According to r²SCAN+rVV10, BaYCuSe3 (Cmcm) has a rigidity modulus of 29 GPa and an elastic modulus of 74 GPa. According to BEEF-vdW, on RPBE's structures, the (10$\bar{1}$4) TiNbC$_2$ surface (#166) has a BEEF-vdW hydrogen adsorption energy E$_{ads}$ of 0.09 eV, an adsorption energy ΔE$_{ads}$ of OH calculated with the BEEF-vdW functional of -0.15 eV and a BEEF-vdW adsorption energy difference E$_{ads}$(H) − E$_{ads}$(OH) of 0.24 eV. At the r²SCAN+D4 level, AsTe$_2$ (#12) shows a net magnetic moment μ of 0.00 μB/atom. According to DFT-r2SCAN, PmCd$_2$Sn (#123) has a mass per unit volume of 8.19 g cm⁻³, an energy above the convex hull of competing phases of -18 meV/atom and a Fermi-level density of states of 0.32 per eV per atom. According to r²SCAN+rVV10, osbornite (titanium nitride) has a ΔE$_f$ of -2.03 eV/atom. When it is measured, the formation enthalpy is -338 kJ/mol (rock-salt (B1), 293 K). At the r²SCAN+rVV10 level, the (10-13) surface of Rh3Cu2Sb (P-3m1) shows a surface energy γ of 2.13 J/m². According to r²SCAN+U, Mg3Fe4V6O24 (P-1) has a formation energy E$_f$ of the most favorable swap defect between two different elements of 0.02 eV. According to a hydrogen-like model (on r²SCAN+rVV10's band mass), Ag$_{Cd}$ in CdSnSbP (#9) (remark: a hydrogen-like estimate) has an acceptor transition level relative to the valence band maximum of 0.02 eV and a distance of the deepest charge transition level from the closer band edge of 0.02 eV. According to DFT-r2SCAN, Cs$_2$Sn$_2$O$_3$ (#199) has a cell volume per atom of 26.2 Å3/atom. In experiments on Cs2Sn2O3 (Pnma), the volume is 26.63 Å³/atom (diffraction). According to DFT-r2SCAN, Cl$_{i}$ in Sc$_4$HfN$_5$ (#71) (remark: with one N atom pushed out of its site, with the framework broken) has an E$_{bind}$ (single Cl interstitial) of -6.37 eV. According to DFT-r2SCAN, the (210) ErRhP surface (#62) has a work function Φ of 3.86 eV. At the DFT-HSE06 level, yttrium(III) selenide (Y$_2$Se$_3$) (#206) (carriers: holes) shows a minimum effective mass of holes over all directions at the HSE06 level of 0.99 m_0, a maximum effective mass of holes over all directions with the HSE06 hybrid functional of 0.99 m_0, an assured m*$_{DOS}$,h (HSE06) of 1.38 m_0, a p-type Fermi surface complexity factor calculated with the HSE06 hybrid functional of 1.7, an assured N$_v$*K* for holes (HSE06) of 1.7 and a minimum vertical separation between the two highest valence bands near the VBM (HSE06) of 0.00 eV. According to DFT-r2SCAN, Cu$_2$CN$_2$ (#139) has a net magnetic moment μ of 0.00 μB/atom. According to DFT-r2SCAN, half-Heusler ZrIrAs (#216) has a ΔE$_f$ of -1.06 eV/atom. At the the study of doping limits (r²SCAN+rVV10, against HSE06's band edges) level, GaGe$_2$Sb (#122) shows an n-type doping limit below the CBM of 0.41 eV and a p-type Fermi-level pinning energy above the valence-band maximum of -0.39 eV. According to r²SCAN+rVV10, HfTiN$_2$ (#123) has an elongation of the crystal's equilibrium form of 1.04, a flatness of the equilibrium crystal habit of 1, a proportion of the equilibrium particle surface occupied by the dominant facet type of 63 %, a weighted surface energy of the Wulff shape of 1.91 J/m², a formation energy of a 5 nm nanoparticle of -1.783 eV/atom and a Wadell sphericity of the Wulff polyhedron of 0.82.